At the DFT (PBEsol) level, ordered AlP0.6As0.4 (I-4m2, no. 119) shows a unit-cell parameter a of 3.930 Å, a cell parameter along the c axis of 27.73 Å, a ρ of 2.929 g/cm^3 and a mean nearest-neighbor separation of 2.394 Å.
At the DFT (PBE) level, ordered AlP0.25As0.75 (Amm2, no. 38) shows a lowest zone-center optical phonon frequency (negative if imaginary) of 74.79 cm⁻¹, a one-third of the trace of the high-frequency dielectric tensor of 9.199 and an orientationally averaged refractive index in the long-wavelength limit of 3.033.
At the DFT (PBEsol) level, Ba3SnS5 (I4/mcm, no. 140) (+3% (001) biaxial strain) shows a V/N of 28.8 Å3/atom.
According to PET-OMat-S (machine-learned potential), CsPbCl3 (I4/mcm, no. 140) has an energy relative to the Pm-3m phase of -11.97 meV atom⁻¹.
At the DFT (PBEsol) level, CaF2 (Fm-3m, no. 225) ((001) biaxial strain, ε∥ = -3%, ε⊥ = 0) shows an E_strain of 19.25 meV atom⁻¹ and a mean in-plane stress (negative in compression) of -7.418 GPa.
According to PBE+D3(BJ), NbSnS2Se2 (P3m1) has a ρ of 5.630 g/cm^3, a mean nearest-neighbor separation of 2.584 Å, a unit-cell parameter a of 3.508 Å, a cell parameter along the c axis of 12.00 Å and a ⟨dNN⟩ (Sn site, 6-fold coordination) of 2.655 Å.
In the lab, unstrained GaN (P63mc) shows a volume of 11.52 Å³/atom (diffraction). According to DFT-LDA, zinc-blende GaN (F-43m) (+1.6% uniaxial strain along [001]) has a V/N of 11.3 Å3/atom.
According to PW91, Na2FeO3 (Cmc21, no. 36) ((001) biaxial strain, ε∥ = +1%, ε⊥ = 0) has a theoretical minimum direct band gap of 0.383 eV.
At the GLLB-SC level, Hf2TiO6 (I4/mmm) (at 4 GPa) shows an effective mass of electrons of 2.31 m_e.
According to DFT (PBEsol), KScO2 (R-3m) (+3% uniaxial strain along [1-100], other dimensions held) has a mean nearest-neighbor separation of 2.290 Å, a d_min(O–first shell) of 2.151 Å and a longest center-to-vertex distance in the O coordination polyhedron of 2.191 Å.
At the DFT (PBEsol) level, Cu2AsCl (P3m1, no. 156) shows an E_f of -0.09 eV/atom.
At the rev-vdW-DF2 level, RuO4 (P-43n, no. 218) (pressure: 1 GPa) shows a theoretical Eg of 2.26 eV.
According to Stillinger-Weber (force field), a 2D sheet of WSeTe has a lowest zone-center optical phonon frequency (negative if imaginary) of 96.33 cm⁻¹.
According to DFT (PBE), ordered Hf0.5Zr0.5O2 (P-4m2, no. 115) (-1.5% uniaxial deformation along [001]) has an average Poisson strain of 0.153 %.
At the DFT (PBEsol) level, CuZnSn2O6 (R3) (at 16 GPa) shows a net magnetic moment μ of 0.10 μB/atom.
According to PBE+U, BaGd2Se4 (Pnma, no. 62) has a V/N of 30.1 Å3/atom.